DFT results

crystal & space group & case & method & remark & result & measured \\
\hline
SrMgCuSb₂ & P3m1, trigonal & - & MACE-MPA-0 (machine-learned potential) & - & V/N 28.3 Å³/atom & - \\
TaWMo₂Si₈ & I4̄m2, tetragonal & ε_biax = +1% in the (001) plane & PBE & - & computed VBM–CBM gap 0.00 eV & - \\
SbSI & Pnma, orthorhombic & applied [010]–[100] shear of +1.5% & LDA & doubtful & directionally averaged hole effective mass (harmonic mean) 0.452 mₑ & - \\
PtPd₂Ni₅Si₈ & Pm, monoclinic & ε_biax = -4.5% in the (100) plane & PET-OMat-S (machine-learned potential) & - & V/N 12.8 Å³/atom & - \\
HfMnP & P4/nmm, tetragonal & - & PET-OMat-S (machine-learned potential) & - & V/N 14.4 Å³/atom & - \\
PrLa₃MnPt & I4̄m2, tetragonal & - & PBE & - & formation energy per atom -0.29 eV/atom & - \\
Mg₂Zn₄Se₃Te₃ & P3m1, trigonal & - & RPBE+D3 & - & V/N 27.1 Å³/atom & - \\
Mn₂PdAg₃O₆ & C2/m, monoclinic & - & PBE+U & - & V/N 13.4 Å³/atom & - \\
WMoSSe₃ & P3m1, trigonal & uniaxial [112̄0] strain of -0.8% & PBE+D3(BJ) & - & cell parameter a 3.243 Å; cell parameter along the c axis 25.24 Å; mass density 7.966 g/cm^3; ⟨d_NN⟩ 2.486 Å; minimum first-shell distance around S 2.408 Å; distance from sulfur to the furthest atom in its first coordination sphere 2.421 Å & - \\
GeSi₂N₄ & P2₁/m, monoclinic & - & LDA & doubtful: it includes the strain energy of another functional's geometry & formation energy per atom -1.21 eV/atom & - \\
wurtzite GaAs & - & uniaxial [11̄00] strain of -2.4% & Tersoff (force field) & - & frequency of the lowest Γ-point optical mode (negative values denote imaginary frequencies) 92.21 1/cm & - \\
face-centered cubic K & - & - & PBEsol & - & mass density 0.914 g/cm^3 & K (bcc, Im-3m): density = 870 kg/m³ (293 K) \\
BN & - & 2D form, +1.6% in-plane biaxial strain & r2SCAN & without LO-TO splitting & highest Γ-point phonon frequency 1275 1/cm & - \\
Fe₅Co₃ & Im3̄m, cubic & - & MACE-MPA-0 (machine-learned potential) & - & formation energy per atom -0.05 eV/atom & - \\
Y₂ScInN₄ & P2/m, monoclinic & - & PBEsol & doubtful & direction-averaged optical dielectric constant 10.11; mean long-wavelength refractive index 3.179 & - \\
HfNiSi & F-43m & - & PBEsol & - & electron effective mass m* 0.62 mₑ & - \\
InBN₂ & R3m, rhombohedral & - & PBEsol & - & electron effective mass m* 0.17 mₑ & - \\
BeCd₂ZnSe₄ & Pm, monoclinic & - & MACE-MPA-0 (machine-learned potential) & - & frequency of the lowest Γ-point optical mode (negative values denote imaginary frequencies) 26.30 1/cm & - \\
TiP & Fm-3m & started as C2/m & r2SCAN & doubtful: it includes the strain energy of another functional's geometry & formation energy per atom -1.22 eV/atom & TiP (hexagonal, P63/mmc): formation enthalpy = -283 kJ/mol (298 K) \\
Sn₂SSe & Amm2, orthorhombic & - & rVV10 & - & V/N 26.9 Å³/atom & - \\
SnHfSiO₆ & P2, monoclinic & uniaxial [010] strain of +2% & PBEsol & - & computed VBM–CBM gap 3.44 eV & - \\
KCo2Hg9 & P6/mmm & - & PBE & without LO-TO splitting & highest Γ-point phonon frequency 192 1/cm & - \\
AlTaC2 & P63mc & - & PBEsol & - & mass density 7.465 g/cm^3; ⟨d_NN⟩ 2.023 Å; cell parameter a 3.442 Å; cell parameter along the c axis 10.06 Å; mean Ta-site bond distance (CN = 4) 2.041 Å & - \\
matlockite (PbFCl) & P4/nmm, tetragonal & uniaxial [001] strain of -3% & HSE06@PBE & - & computed smallest valence-to-conduction band gap at the same k-point 4.534 eV & unstrained PbFCl (P4/nmm): band gap = 5.2 eV (single crystal, reflection spectroscopy) \\